Computed values

Q: What does MACE-MPA-0 (machine-learned potential) give for TiSe₂ (Pbca)?
A: The lowest zone-center optical phonon frequency (negative if imaginary) is 61.07 1/cm.

Q: What does HSE06 give for cubic Cu₃N?
A: The mean atomic volume is 14 Å^3/atom.
Measurements on it find a volume of 13.87 Å³/atom (diffraction).

Q: What does AM05 give for Rh₃PtB₄ (C222) (remark: doubtful: it includes the strain energy of another functional's geometry)?
A: The heat of formation is 0.1 eV per atom.

Q: What does r²SCAN give for Ca₂Zn₂Al (Immm)?
A: The crystal density is 3.460 g/cm^3, the mean distance to the closest neighbouring atom is 2.841 Å, the lattice constant a is 4.416 Å, the unit-cell parameter b is 5.473 Å, the unit-cell edge length c is 9.449 Å and the mean distance between the calcium site and the 15 closest atoms is 3.418 Å.

Task: estimate the r²SCAN result for TiMo₅ (P1̄).
Answer: lattice constant a 4.450 Å, unit-cell parameter b 5.224 Å, unit-cell edge length c 5.225 Å, crystal density 9.360 g/cm^3, mean distance to the closest neighbouring atom 2.700 Å and average distance between Ti and its 8 nearest neighbours 2.744 Å

Q: What does PET-OMAD-S (machine-learned potential) give for Li2SrBr4 (C2/m)?
A: The heat of formation is -1.9 eV per atom.

Q: What does HSE06 give for Cs₂KMoBrF₅ (I4mm) (remark: doubtful: two programs disagree under PBEsol)?
A: The maximum atom-resolved spin moment is 1.982 μ_B.

Task: estimate the PBEsol result for Ba₅P₄ (Cmce) ((001) biaxial strain, ε_∥ = +3%, ε_⊥ = 0) (remark: without LO-TO splitting).
Answer: top zone-centre optical mode 363 1/cm

Q: What does HSE06 give for MgY2Zn (Fm-3m)?
A: The B_0 is 50 GPa.

Task: estimate the r²SCAN result for AgBiOTe (Cmme) (pressurized to 1.5 GPa).
Answer: lowest zone-center optical phonon frequency (negative if imaginary) -29.57 1/cm

Q: What does AK13 give for Cs₃RbSe₂ (P4̄m2)?
A: The hole effective mass (harmonic mean over directions) is 3.378 m0.

Task: estimate the PET-OMat-S (machine-learned potential) result for B₄P₂AsSb (R3m).
Answer: isotropic shear modulus μ (Hill approximation) 112.1 GPa, E_VRH 260.7 GPa, elastic stiffness coefficient c11 282.3 GPa, elastic stiffness coefficient c12 55.28 GPa, elastic stiffness coefficient c13 43.22 GPa and elastic stiffness coefficient c33 314.2 GPa

Q: What does PBE0-1/3 give for Ga₅P₂Sb₃ (R3m)?
A: The calculated min. direct gap is 1.176 eV.
When GaP0.40Sb0.60 (alloy, zinc blende, F-43m) is measured, the band gap is 1.04 eV (film, 300 K, spectroscopic ellipsometry).

Q: What does vdW-DF give for Ru₃PtNi₂ (P3m1)?
A: The density of states within about 0.2 eV of the Fermi energy is 1.420 states/eV per atom, the spin polarisation near the Fermi level is -43.57 % and the maximum atom-resolved spin moment is 0.655 μ_B.

Q: What does PBEsol give for TbAgTe2 (P-421m) (at 1.5 GPa)?
A: The maximum atom-resolved spin moment is 5.802 μ_B.

Task: estimate the PBEsol result for MgInAl (Imma).
Answer: lowest zone-center optical phonon frequency (negative if imaginary) -59.80 1/cm

Q: What does r2SCAN+D3(BJ)-ATM give for NaBaSeF (P4/nmm) (remark: without LO-TO splitting)?
A: The top zone-centre optical mode is 293 1/cm.

Q: What does HSE06 give for YTlTe₂ (R3̄m)?
A: The calculated energy gap is 1.1 eV.

Q: What does HSE06 give for SrCaPtAu (F-43m)?
A: The density of states within about 0.2 eV of the Fermi energy is 0.403 states/eV per atom and the average band velocity magnitude at E_F is 7.731 10⁵ m/s.

Q: What does PBEsol+D3(BJ) give for CsRbZnTe (F4̄3m)?
A: The conduction-band effective mass is 0.30 m0.

Task: estimate the OFR2 result for TaNbV4 (F-43m).
Answer: density of states within about 0.2 eV of the Fermi energy 1.591 states/eV per atom

Task: estimate the PBEsol result for HfIrSn (F-43m).
Answer: heat of formation -0.7 eV per atom

Task: estimate the HSE06 result for Sr₂H₃Br (P3̄m1).
Answer: heat of formation -1.1 eV per atom

Q: What does r²SCAN give for AgAlCl₃Br (P1) (remark: doubtful)?
A: The hole effective mass (harmonic mean over directions) is 2.441 m0.

Q: What does rVV10 give for Nb3Te2 (I4/mmm) (+2% biaxial strain in the (001) plane, other dimensions held) (remark: without LO-TO splitting)?
A: The top zone-centre optical mode is 251 1/cm.

Q: What does B1WC give for RbMgBi (P4/nmm) (-2.25% biaxial strain in the (110) plane)?
A: The lowest zone-center optical phonon frequency (negative if imaginary) is 52.97 1/cm.

Task: estimate the r²SCAN result for BaMg₂As₂O₈ (R3̄) (remark: without LO-TO splitting).
Answer: top zone-centre optical mode 909 1/cm

Q: What does PBEsol give for V8Rh (I4/mmm) (+1.2% uniaxial strain along [001])?
A: The mean atomic volume is 13 Å^3/atom.

Q: What does vdW-DF-cx give for ScSbTe (P4/nmm)?
A: The mean atomic volume is 26 Å^3/atom.

Q: What does PBEsol give for GaAlNSb (R3m) (remark: without LO-TO splitting)?
A: The top zone-centre optical mode is 691 1/cm.

Q: What does r²SCAN give for CuAl₂S₃Br (Cm)?
A: The mean atomic volume is 21 Å^3/atom.

Task: estimate the LDA (VWN) result for Ga₂SeTe₂ (R3̄m).
Answer: density of states within about 0.2 eV of the Fermi energy 0.417 states/eV per atom